We ran LDA on SnMn₃N (#166) and found that its near-Fermi-level density of states (DOS, window half-width ≈ 0.4 eV) is 0.629 states/eV per atom and its largest atomic spin magnetic moment is 2.923 μB. As measured, SnMn3N (Pm-3m) has an ordered moment of 2.5 μB (powder, for Mn, 250 K, neutron diffraction).
When HfZr2Ta3N6 (Pmm2) is calculated with r²SCAN, the near-Fermi-level density of states (DOS, window half-width ≈ 0.4 eV) is 0.344 states/eV per atom.